revTPSS run on WC-type NNb, -1.2% equibiaxial strain in (10-10) finished: computed band gap = 0.00 eV; vs measured: unstrained NNb (Fm-3m): band gap = 0 eV (a metal, no gap)
rVV10 run on PbSe2SnTe (No. 160) finished: formation energy = -0.30 eV per atom
GGA-PBE run on Ni3InSn (Pnma) finished: formation energy = -0.19 eV per atom
GGA-PBEsol run on CoSe (No. 194), at 3 gigapascals finished: volume = 13.7 Å³ per atom; vs measured: CoSe (P63/mmc) at ambient pressure: volume = 15.12 Å³/atom (diffraction)